Simulation summary

Q: What does GFN1-xTB (tight binding) give for B4N2AsP (Pm)?
A: The arithmetic mean of the Voigt and Reuss shear moduli is 171.7 GPa, the isotropic Young's modulus in the Voigt–Reuss–Hill (VRH) scheme is 407.6 GPa, the maximum phonon frequency at Γ (simulation cell) is 967.8 1/cm, the polycrystalline Poisson's ratio ν (Hill average) is 0.187, the Vickers hardness HV from an empirical formula is 25.93 GPa and the polycrystalline longitudinal elastic wave velocity vl is 10.54 km/s.

Q: What does LDA give for L12 NbRh3?
A: The mean atomic volume is 14 A^3/atom.
As measured, it has a volume of 14.34 Å³/atom (diffraction).

Q: What does r2SCAN give for MgHf2C (R-3m)?
A: The mean atomic volume is 18 A^3/atom.

Q: What does r2SCAN give for SrPbCdO2Cl2 (Cm)?
A: The formation energy is -1.9 eV/atom.

Q: What does HSE06 give for HfZrCo2As2 (P-4m2, tetragonal) (fixed HfZrIr2As2 cell)?
A: The theoretical bandgap energy is 1.5 eV.

Q: What does r2SCAN give for In2Al4P3As3 (P3m1, trigonal)?
A: The formation energy is -0.6 eV/atom.

Task: estimate the mBEEF result for Hf3S2SeTe3 (R3, rhombohedral) (-1% (0001) biaxial strain).
Answer: DOS within ~0.2 eV of EF 0.127 states/eV per atom

Q: What does r2SCAN give for α′-Ga2S3 (Cc, monoclinic) ((001) plane strained biaxially by +2.4%, remaining dimensions unchanged) (remark: without LO-TO splitting)?
A: The highest Γ-point phonon frequency is 400 1/cm.
When unstrained Ga2S3 (Cc) is measured, the highest zone-centre phonon is 407 cm⁻¹ (powder, Raman scattering).

Task: estimate the HSE06+D3(BJ) result for GeSSe (Cmmm, orthorhombic).
Answer: mean atomic volume 25 A^3/atom

Task: estimate the PBEsol result for Cs2RbTlCl4 (I4/mmm, tetragonal) (remark: without LO-TO splitting).
Answer: highest Γ-point phonon frequency 139 1/cm

Q: What does r2SCAN give for NbTi3Si2Ge2 (Pmmm, orthorhombic)?
A: The mean atomic volume is 16 A^3/atom.

Task: estimate the r2SCAN result for Cd3Mg3S5Te (P3m1, trigonal).
Answer: effective mass of electrons 0.21 m₀

Task: estimate the HISS result for WPt2 (Immm, orthorhombic) (under 12 GPa) (remark: without LO-TO splitting).
Answer: highest Γ-point phonon frequency 213 1/cm

Q: What does r2SCAN+D3(BJ) give for ZrPtSSe3 (Pm, monoclinic) (fixed TiPtSSe3 cell) (remark: without LO-TO splitting)?
A: The highest Γ-point phonon frequency is 402 1/cm.

Q: What does PBEsol+DMFT give for Cr2Fe3CoGa2C2 (Fmmm, orthorhombic)?
A: The highest long-lived on-site d-electron moment in the paramagnetic (PM) phase is 1.188 μB, the maximum instantaneous local moment of a d shell is 2.286 μB and the quasiparticle mass renormalisation is 2.859.

Q: What does HSE06 give for Pb2SnF8 (C2/m, monoclinic)?
A: The theoretical minimum direct band gap is 5.839 eV.